When a (001) slab of cubic Ni (nickel) (Fm-3m) (8.7 Å film) is calculated with DFT-PBEsol, the work function is 5.07 eV. As measured, it has a work function of 5.22 eV ((001) face). We ran DFT-PBE on the (110) surface of Ni2GeSi (Pmm2) (9.0 Å film) and found that its work function is 4.49 eV. We ran r2SCAN+rVV10 on the (100) surface of Zr2Au (I4/mmm) (8.3 Å film) and found that its work function is 3.49 eV. When a (001) slab of rock-salt zirconium monocarbide (Fm-3m) (9.4 Å film) is calculated with DFT-PBE, the work function is 3.93 eV. As measured, ZrC (Fm-3m) has a work function of 3.94 eV (thermionic emission). We ran DFT-PBE on a (001) film of YNi (about 11 Å thick, with Cr for the outermost Ni) and found that its work function is 3.22 eV. When the (010) surface of Fe3CoNi2 (C2/m) (5.4 Å film) is calculated with DFT-PBE, the work function is 4.66 eV. We ran PBE+D3(BJ) on a sheet of monoclinic HfSnS2Se2 (Pm) (2 layers) (remark: doubtful) and found that its work function is 5.93 eV. When a (010) slab of monoclinic TaNbP2 (Pc) (4.7 Å film) is calculated with optB88-vdW, the work function is 4.59 eV. When a (110) film of Au2Al (about 9 Å thick, with Hf for the outermost Al) is calculated with DFT (LDA), the work function is 4.93 eV. When the (001) surface of Ta3Ge5Si (C2) (13.4 Å film) is calculated with DFT-PBEsol, the work function is 4.43 eV. When a (11-20) slab of hexagonal HfSe (P-6m2) (3.5 Å film) is calculated with DFT (LDA), the work function is 4.42 eV. We ran DFT-PBE on the neutral point defect V(Te) (next to 1 Hf and 2 Zr) in a sheet of HfZrS2Te2 (36-atom cell) (remark: doubtful) and found that its work function is 4.57 eV. When a sheet of rhombohedral NbSe2 (niobium diselenide) (R-3m) (4 layers) is calculated with r2SCAN+rVV10, the work function is 5.11 eV. In the lab, NbSe2 (P63/mmc) shows a work function of 5.9 eV. When a (101) slab of tetragonal Ca3Cu2O4Cl2 (I4/mmm) (7.6 Å film) is calculated with DFT-r2SCAN, the work function is 5.41 eV. We ran DFT (LDA) on a (11-20) film of TlPb (about 10 Å thick ({110} on the underlying cubic axes), with Cd for the outermost Pb) and found that its work function is 4.16 eV. We ran DFT-PBEsol on a (010) slab of orthorhombic HfSnO4 (Cmmm) (3.4 Å film) and found that its work function is 5.94 eV. We ran PBEsol+D3(BJ) on a (0001) film of Te (tellurium) (about 14 Å thick) and found that its work function is 4.68 eV. We ran revPBE on a (100) slab of MnP-type nickel monosilicide (5.1 Å film) and found that its work function is 4.63 eV. Experiment gives NiSi (Pnma) a work function of 4.82 eV. When a (010) slab of orthorhombic W2Si3Ge (Amm2) (9.2 Å film) is calculated with DFT-PBE, the work function is 4.38 eV. We ran DFT-PBEsol on a (010) slab of orthorhombic TaWMo (Fmm2) (4.5 Å film) and found that its work function is 4.67 eV. When a neutral P vacancy (site 2 of 3) in a sheet of SiP (36-atom cell) is calculated with DFT-PBE (remark: doubtful), the work function is 5.25 eV. When a sheet of Hf2ZrSe3Te3 (Cm) (2 layers) is calculated with DFT-PBEsol, the work function is 4.98 eV. When the (100) surface of NbReSi4 (C2/m) (15.8 Å film) is calculated with DFT-PBE, the work function is 5.08 eV. We ran DFT-PBEsol on a (110) slab of fluorite-type scandium dihydride (6.7 Å film) and found that its work function is 2.22 eV.